Crystal & Symmetry & System & Functional & Remark & Volume [Å^3/atom] & experiment \\
\hline
Ba2Pt3 & R-3m & - & DFT-LDA & - & 26.5 & - \\
Hf₄W & I4/m, No. 87 & - & r2SCAN+SOC & - & 20.9 & - \\
TiV2Ru & F-43m & at 6 GPa & HISS & - & 13.2 & - \\
Cu₈Ag & I4/mmm, No. 139 & - & PET-OMat-S (machine-learned potential) & - & 12.5 & - \\
NiAs-type NbS & P63/mmc & - & DFT-LDA & - & 15.0 & volume = 15.42 Å³/atom (diffraction) \\
In₄GaSb₅ & Imm2, No. 44 & +1.2% (001) biaxial strain & DFT-LDA & - & 32.9 & - \\
MgCdZn₄Se₂Te₄ & C222, No. 21 & - & hybrid DFT (HSE06) & - & 28.6 & - \\
Ba₂BO₃Br & P321, No. 150 & - & SevenNet-0 (machine-learned potential) & - & 25.4 & - \\
wurtzite GaAs & P63mc & +1.5% biaxial strain in the (11-20) plane & Tersoff (force field) & - & 23.0 & unstrained GaAs (F-43m): volume = 22.59 Å³/atom (diffraction) \\
Mo₃Rh₂Pt & P4/mmm, No. 123 & - & DFT (PBEsol) & - & 14.5 & - \\
Zr₂Cu₄ZnAl & P3̄m1, No. 164 & - & PET-OMat-S (machine-learned potential) & - & 15.4 & - \\
P (phosphorus) & P3̄m1, No. 164 & - & HSE06+D3(BJ) & doubtful: it relaxed to a cell whose proportions differ from the given one's by over 8% & 17.8 & P (Cmce): volume = 19.03 Å³/atom (293 K, diffraction) \\
ZrTi₃Co₄Si₄ & I4mm, No. 107 & - & SevenNet-0 (machine-learned potential) & doubtful: it relaxed to a cell whose proportions differ from the given one's by over 8% & 13.8 & - \\
MgPbSn₂Te₄ & P2/m, No. 10 & - & DFT (PBEsol) & - & 30.5 & - \\
Cu₃ZnGa₂ & P4/mmm, No. 123 & - & PET-OMat-S (machine-learned potential) & - & 13.6 & - \\
ScBiS₂ & C2/c, No. 15 & - & DFT (PBEsol) & - & 23.9 & - \\
In5Al2GaN8 & Cm & - & DFT (r2SCAN) & - & 13.6 & - \\
BeCu₂Cl₄ & I4̄2m, No. 121 & - & DFT (r2SCAN) & - & 20.1 & - \\
KNaO & Cmce & - & hybrid DFT (HSE06) & - & 19.8 & - \\
Y₅RuAl₄ & P4/mmm, No. 123 & - & DFT (r2SCAN) & - & 22.6 & - \\
C15 TaCo₂ & Fd3̄m, No. 227 & - & mBEEF & - & 12.5 & volume = 12.59 Å³/atom (diffraction) \\
Cd2Sn3O8 & C2/m & at 3 GPa & r2SCAN0 & - & 13.0 & - \\
Ga₅P₂As₃ & C2, No. 5 & - & DFT (r2SCAN) & - & 21.7 & - \\
ZnIn₂SnP₄ & I4̄2m, No. 121 & - & PET-OMat-S (machine-learned potential) & - & 24.8 & - \\
Rb₅KO₂Te & P4/mmm, No. 123 & - & HISS & - & 37.7 & - \\
HfZr2CN2 & Imm2 & - & PET-OMAD-S (machine-learned potential) & - & 12.0 & - \\
LiNbO₃ (lithium niobate) & P4mm, No. 99 & - & DFT (r2SCAN) & - & 12.5 & LiNbO3 (R3c): volume = 10.62 Å³/atom (diffraction) \\
Ag₂CdSnS₂Se₂ & C2, No. 5 & - & HISS & - & 26.1 & - \\
AlB2-type TiB2 & P6/mmm & -1.2% biaxial strain in the (10-10) plane & DFT (r2SCAN) & - & 8.3 & unstrained TiB2 (P6/mmm): volume = 8.59 Å³/atom (diffraction) \\
Hg₅Se₄Te & R3m, No. 160 & - & hybrid DFT (HSE06) & - & 30.6 & - \\
SrIrZnGa & R3m, No. 160 & - & PET-OMat-S (machine-learned potential) & - & 23.1 & - \\
Cu₂CdGeS₂Te₂ & Fmm2, No. 42 & - & DFT (PBEsol) & - & 23.4 & - \\